Task: estimate the DFT (PBEsol) result for Ag4As4Se7S (R3m).
Answer: volume 20.2 Å³ per atom

Q: What does LAK give for TaCa2ScO6 (#25) (in the unit cell of ScPb2TaO6)?
A: The theoretical smallest direct gap is 3.715 eV.

Task: estimate the EAM (force field) result for Al5Ag3 (#123) (remark: without LO-TO splitting).
Answer: highest zone-center phonon 268 cm⁻¹

Task: estimate the DFT (PBE) result for AgNaCl2 (#38).
Answer: electron effective mass 0.32 electron masses

Task: estimate the r2SCAN+rVV10 result for copper(I) gallium oxide (#36) (+4.5% equibiaxial strain in (010), other strain components zero).
Answer: density of states within about 0.2 eV of the Fermi level 0.363 states/eV per atom

Task: estimate the DFT (PBE) result for ZrMoS2 (Pmm2).
Answer: formation energy -0.96 eV per atom

Task: estimate the MS2 result for PbSi4C5 (I-4).
Answer: electron effective mass 0.33 electron masses

Q: What does PBE+D3(BJ) give for PdS2 (Pbca) (-2% uniaxial strain along [001])?
A: The volume is 17.9 Å³ per atom.
In experiments on unstrained PdS2 (Pbca), the volume is 18.99 Å³/atom (diffraction).

Q: What does DFT (PBEsol) give for CdPbRb2Cl6 (#123) (in the unit cell of Cs2PbCdCl6)?
A: The mean distance to the nearest neighbour is 2.843 Å and the mean distance from the Rb site to its 12 nearest neighbours is 3.845 Å.

Task: estimate the PBE+D3(BJ) result for trigonal tellurium (#152) (+1.2% equibiaxial strain in (0001)).
Answer: lattice constant a 4.367 Å, lattice constant c 5.912 Å, density 6.510 g/cm³, mean distance to the nearest neighbour 2.910 Å, shortest distance from Te to its first shell of neighbours 2.910 Å and longest distance from Te to its first shell of neighbours 2.910 Å
As measured, unstrained Te (hexagonal, P3121) has a = 4.457, c = 5.927 Å. As measured, unstrained Te (hexagonal-rhombohedral, metallic, P3121) has a density of 6.24 g/cm³.

Task: estimate the DFT-LDA result for AlInSe2Te (#8) (+1.5% axial strain along [100] at fixed cross-section).
Answer: density of states within about 0.2 eV of the Fermi level 0.121 states/eV per atom

Task: estimate the DFT (PBEsol) result for alpha-quartz SiO2 (P3221) (+2.4% uniaxial strain along [0001]) (remark: without LO-TO splitting).
Answer: highest zone-center phonon 1148 cm⁻¹
Measurements on unstrained SiO2 (P3221) find a highest zone-centre phonon of 1157 cm⁻¹ (1.5 K, infrared reflectivity fit).

Task: estimate the DFT (PBE) result for MnP-type vanadium monoarsenide (+2% equibiaxial strain in (010)).
Answer: lattice constant a 5.984 Å, lattice constant b 3.276 Å, lattice constant c 6.397 Å, density 6.665 g/cm³, mean distance to the nearest neighbour 2.457 Å and shortest distance from V to its first shell of neighbours 2.457 Å
In experiments on VAs (Pnma), a = 5.85, b = 3.366, c = 6.289 Å (powder X-ray diffraction, on the paper's own axes). In experiments on unstrained VAs (Pnma), the density is 6.28 g/cm³.

Q: What does hybrid DFT (HSE06) give for LiF (Fm-3m)?
A: The theoretical smallest direct gap is 11.08 eV.
When LiF (Fm-3m) is measured, the band gap is 13.7 eV (single crystal, direct).

Task: estimate the DFT (r2SCAN) result for TiHfGe2 (Cmmm) (at 5 GPa).
Answer: volume 16.7 Å³ per atom

Q: What does PET-OMat-S (machine-learned potential) give for Ni5CoFe4 (#123)?
A: The shear modulus (Hill average) is 85.71 GPa, the Young's modulus (Hill average) is 220.8 GPa, the elastic constant C11 is 334.6 GPa, the elastic constant C12 is 32.94 GPa, the elastic constant C13 is 139.2 GPa and the elastic constant C33 is 280.4 GPa.

Q: What does DFT (PBEsol) give for ordered Si0.5Ge0.25Sn0.25 (#156) (-0.8% strain applied along the [11-20] axis)?
A: The mean transverse strain is 0.177 %.

Q: What does DFT (PBEsol) give for ordered Hf0.8Ti0.2N (#12)?
A: The theoretical band gap is 0.00 eV.

Q: What does LAK give for MoTaN2 (#44) (remark: doubtful: it includes the strain energy of another functional's geometry)?
A: The formation energy is -0.81 eV per atom.

Q: What does DFT (PBE) give for cinnabar-phase cadmium(II) telluride (+1.5% equibiaxial strain in (10-10))?
A: The volume is 32.4 Å³ per atom.
In the lab, unstrained CdTe (F-43m) shows a volume of 34.01 Å³/atom (diffraction).

Q: What does DFT-LDA give for B1 zirconium mononitride?
A: The bulk modulus is 284 GPa.
Experiment gives it a bulk modulus of 248 GPa.

Q: What does PET-OMat-S (machine-learned potential) give for FeLa2O4 (#139)?
A: The bulk modulus is 117 GPa.

Q: What does DFT (PBEsol) give for PdCoGeSi (#99)?
A: The density is 8.354 g/cm³, the mean distance to the nearest neighbour is 2.380 Å, the lattice constant a is 3.242 Å, the lattice constant c is 5.033 Å and the mean distance from the Pd site to its 12 nearest neighbours is 2.741 Å.

Q: What does DFT (r2SCAN) give for cubic lanthanum gallium oxide (remark: doubtful: it includes the strain energy of another functional's geometry)?
A: The formation energy is -2.97 eV per atom.

Task: estimate the DFT (PBE) result for InNiLi2 (#216) (in the unit cell of Li2PdIn).
Answer: magnetic moment 0.00 μB per atom

Q: What does HSE06@PBE give for Al4PAs2Sb (#25) (+2% equibiaxial strain in (001))?
A: The theoretical band gap is 1.41 eV.

Q: What does PW91 give for AgCo2 (#140)?
A: The magnetic moment is 1.14 μB per atom.

Q: What does DFT (PBE) give for delta′-NbN (P63/mmc) (+0.8% biaxial strain in the (0001) plane)?
A: The theoretical band gap is 0.00 eV.
Measurements on unstrained NbN (phase not stated) find a band gap of 0 eV (a metal, no gap).

Task: estimate the DFT (r2SCAN) result for TaKS3 (#160) (P = 8 GPa).
Answer: change in volume -9.668 %

Task: estimate the PET-OMat-S (machine-learned potential) result for cubic Li3Bi (Fm-3m) (-2.25% uniaxial strain along [111], other dimensions held).
Answer: energy relative to the unstrained cell 2.464 meV/atom and uniaxial stress, positive in tension -1.918 GPa

Q: What does r2SCAN+rVV10 give for GaBNP (#187)?
A: The hole mass (harmonic mean over directions) is 0.260 m_e.

Task: estimate the DFT (PBE) result for aluminium nitride (-0.75% strain applied along the [11-20] axis) (remark: without LO-TO splitting).
Answer: highest zone-center phonon 710 cm⁻¹
In the lab, AlN (F-43m) shows a highest zone-centre phonon of 646 cm⁻¹ (film, infrared spectroscopic ellipsometry).